DFT results

PBEsol run on hexagonal ordered Na0.75Li0.25S (P-6m2), under uniaxial strain of -1% in the [0001] direction (remark: doubtful) finished: mean electronic relative permittivity = 4.440
PET-OMAD-S (machine-learned potential) run on YScAlN3 (C2/m) (remark: without LO-TO splitting) finished: highest zone-center phonon frequency = 751 cm-1
PBEsol run on hexagonal BaSr2Cl6 (P-6) (remark: doubtful) finished: hole mass (harmonic mean over directions) = 1.244 m_e
PBE+D3(BJ) run on wurtzite ZnTe (P63mc) (remark: doubtful: it includes the strain energy of another functional's geometry) finished: formation energy = -0.38 eV/atom; vs observed: ZnTe (F-43m): formation enthalpy = -119.2 kJ/mol (experimental value from handbooks)
PBE run on CdMg3S2Se2 (Cmm2) finished: volume = 25.9 Å³/atom
PBE run on orthorhombic TiNbMo2 (Imm2) finished: volume = 16.4 Å³/atom
r2SCAN run on hexagonal Cu2NiSe3 (P-6m2), P = 6 GPa finished: calculated band gap = 0.00 eV
r2SCAN run on trigonal ordered CdSe0.75Te0.25 (P3m1) finished: lowest optical phonon at the zone centre (negative if imaginary) = 24.72 cm⁻¹
PBE0 run on monoclinic ZrSnCl8 (P2) finished: calculated band gap = 4.40 eV
PBEsol run on rhombohedral ordered AlP0.5As0.5 (R3m) finished: shear modulus (Hill average) = 42.50 GPa, Young's modulus (Hill average) = 108.2 GPa, elastic constant C11 = 144.2 GPa, elastic constant C12 = 51.22 GPa, elastic constant C13 = 42.18 GPa
GW (G₀W₀@PBE) run on tetragonal ZrOS (P4/nmm) finished: calculated band gap = 1.80 eV
PBEsol run on Si3Ge2Sn (P3m1) finished: density of states within about 0.2 eV of the Fermi level = 0.100 states/eV per atom
PW91 run on RhCo (R-3m), +3.6% biaxial strain in the (11-20) plane, other dimensions held finished: density of states within about 0.2 eV of the Fermi level = 1.556 states/eV per atom, mean Fermi velocity = 3.287 10⁵ m/s, spin polarisation near the Fermi level = -39.69 %, largest spin moment on one atom = 1.933 μB, energy relative to the unstrained cell = 45.28 meV/atom, mean in-plane stress, positive in tension = 14.52 GPa
PET-OMat-S (machine-learned potential) run on NbTiO4 (Cmmm) finished: volume = 11.5 Å³/atom
HSE06@PBE run on Li7NbO6 (R3), +3% biaxial strain in the (10-10) plane finished: calculated smallest direct gap = 5.977 eV
PET-OMat-S (machine-learned potential) run on TiNi15Al4 (P4/mmm), +0.75% biaxial strain in the (110) plane finished: energy relative to the unstrained cell = 1.390 meV/atom, mean in-plane stress, positive in tension = 2.611 GPa
MACE-MPA-0 (machine-learned potential) run on hexagonal KGeAsCl2 (P-6m2), P = 3 GPa finished: volume = 27.2 Å³/atom
r2SCAN run on cubic PbMn3Cr4O12 (Im-3) finished: net magnetic moment = 1.15 μB/atom
PBEsol run on FeCo3Ni (R3m) finished: volume = 10.5 Å³/atom
SevenNet-0 (machine-learned potential) run on rhombohedral Ca3LaTa3O12 (R3m) finished: lowest optical phonon at the zone centre (negative if imaginary) = -193.7 cm⁻¹
PBEsol run on cubic MoIrSi (F-43m) finished: formation energy = -0.29 eV/atom
PET-OMat-S (machine-learned potential) run on tetragonal Cu2CdPbTe4 (I-42m) finished: volume = 31.9 Å³/atom
PET-OMAD-S (machine-learned potential) run on trigonal ZrSi3O8 (P3), under uniaxial strain of +1.6% in the [0001] direction finished: energy relative to the unstrained cell = 1.916 meV/atom, uniaxial stress, positive in tension = 2.102 GPa
EAM (force field) run on hcp Ag (P6_3/mmc), under biaxial strain of -1.2% in the (0001) plane finished: energy relative to the unstrained cell = 3.187 meV/atom, mean in-plane stress, positive in tension = -2.557 GPa
SevenNet-l3i5 (machine-learned potential) run on orthorhombic ordered Sn0.25Si0.75O2 (Immm) finished: volume = 9.1 Å³/atom
HSE06 run on orthorhombic ordered InP0.5As0.5 (Ima2) (remark: doubtful: it includes the strain energy of another functional's geometry) finished: energy relative to the R3m order = -0.625 meV/atom
GFN1-xTB (tight binding) run on monoclinic Ga6AlP2As5 (Cm) (remark: without LO-TO splitting) finished: highest zone-center phonon frequency = 385 cm-1
LDA run on GaAlSb2 (R3m) finished: calculated smallest direct gap = 0.168 eV
PBE+D3 run on tetragonal Ca2SrSnF8 (P4mm) finished: volume = 16.0 Å³/atom
PBE run on trigonal In2AlN3 (P-3m1) (remark: doubtful) finished: static dielectric constant = 39.2
MACE-MPA-0+D3(BJ) (machine-learned potential) run on monoclinic ordered Ba0.5Sr0.5TiO3 (Cm), under biaxial strain of -2% in the (001) plane finished: lowest optical phonon at the zone centre (negative if imaginary) = 99.85 cm⁻¹
PBE+D3(BJ) run on Al2SeS (P-6m2) finished: volume = 22.9 Å³/atom